Calculated properties

Compound	Space group	Case	experiment	Functional	Remark	Result
Zr2Si	I4/mcm	(101) surface, 4.1 Å film	-	DFT (PBE)	doubtful: it includes the strain energy of another functional's geometry	surface energy σ 1.93 J m-2
(001)-oriented InSc2N3 surface	Immm, orthorhombic	9.6-Å-thick slab	-	DFT-LDA	-	ionisation energy 4.12 eV
NbWS4	P-6m2, hexagonal	point defect Cl_S (next to 3 W), site fraction 1/16	-	MACE-MPA-0 (machine-learned potential)	doubtful: it includes the strain energy of another functional's geometry	substitution energy 0.89 eV
HfZrPbSiO8	I-4m2, tetragonal	-	-	mBJ	doubtful	harmonic mean of the directional hole effective masses 1.671 mₑ
ZrTaW2Si8	C222, orthorhombic	-	-	SCAN	doubtful: it includes the strain energy of another functional's geometry	mixing energy relative to ZrWSi4 and TaWSi4 in the F222 structure 1.816 meV per atom
(001)-oriented clinoenstatite-type MgGeO3 surface	-	5.1-Å-thick slab	bulk MgGeO3 (Pbca): optical gap 5.68 eV (polycrystal, 295 K, diffuse reflectance)	DFT (PBEsol)	-	theoretical E_gap 2.79 eV
ordered Sn0.5Ge0.5Se2	I-4, tetragonal	point defect Ga_Sn, site fraction 1/5	-	DFT (PBEsol)	doubtful: it includes the strain energy of another functional's geometry	substitution energy -0.04 eV
(001)-oriented Mo surface	-	7.8-Å-thick slab	Mo (Im-3m): mean surface energy 2.6 J/m²	DFT (r2SCAN)	-	surface energy σ 3.61 J m-2
TiMoS2Se2	P-6m2, hexagonal	-	-	DFT (r2SCAN)	-	DOS near E_F (about ±0.4 eV) 0.347 states/eV per atom
In2Al2N3P	Cm, monoclinic	-	-	DFT (r2SCAN)	-	atomic volume 15.1 Å^3/atom
BaMn2P2	I4/mmm, tetragonal	-	-	DFT (PBE)	-	magnetization M 0.59 μB/atom
TiGeSi	Imm2, orthorhombic	-	-	DFT (r2SCAN)	doubtful: it includes the strain energy of another functional's geometry	formation energy per atom -0.25 eV/atom
TaWS4	-	atomically thin sheet	-	DFT (PBEsol)	-	DOS near E_F (about ±0.4 eV) 0.409 states/eV per atom
ZrSnS4	P2/m, monoclinic	-	-	r2SCAN+D3(BJ)	-	unit-cell parameter a 5.896 Å; lattice constant b 3.653 Å; c lattice constant 6.411 Å; ρ 4.069 g/cm3; mean nearest-neighbour distance 2.553 Å; average distance from Sn to its 6 nearest neighbors 2.572 Å
(100)-oriented Si2CGe surface	P-4m2, tetragonal	12.2-Å-thick slab	-	PBE+D3(BJ)	-	theoretical E_gap 0.00 eV
(11-20)-oriented ordered Cd0.5Zn0.5S surface	R3m, rhombohedral	4.0-Å-thick slab	-	PBE0@PBE	-	ionisation energy 7.24 eV
(010)-oriented IrPtSi2 surface	Pmc2_1, orthorhombic	18.1-Å-thick slab	-	rev-vdW-DF2	-	work function Φ 4.92 eV
CaMnO3	Pnma, orthorhombic	-	a = 5.282, b = 7.457, c = 5.27 Å (polycrystal, 97% dense, 295 K, X-ray diffraction, on the paper's own axes)	DFT (PBE)	not the ground state	unit-cell parameter a 5.353 Å; lattice constant b 7.504 Å; c lattice constant 5.291 Å
BiSb5Se3Te6	P1, triclinic	point defect Zn_Sb (site 5 of 5), site fraction 1/10	-	optB86b-vdW	doubtful: it includes the strain energy of another functional's geometry	substitution energy 0.28 eV
zinc-blende AlN	-	-	-	WC	-	highest Γ-point phonon frequency of the simulation cell 705.5 cm⁻¹
YScTaNbO8	P2	-	-	DFT (PBEsol)	-	highest Γ-point phonon frequency of the simulation cell 806.6 cm⁻¹
(001)-oriented Au surface	-	22.4-Å-thick slab	Au (Fm-3m): mean surface energy 1.39 J/m² (polycrystal)	DFT (PBE)	doubtful: it includes the strain energy of another functional's geometry	surface energy σ 1.11 J m-2
Si5GeN8	Pm	neutral Ge-on-Si antisite (site 2 of 5), 42-atom cell, from the pure elements	-	DFT (PBE)	-	E_f 2.63 eV
WTeSe	C2/m, monoclinic	atomically thin sheet, 1 layer thick	-	PBE+D3(BJ)	-	mean nearest-neighbour distance 2.597 Å; thickness between the outermost atoms 3.790 Å; unit-cell parameter a 3.389 Å; lattice constant b 5.845 Å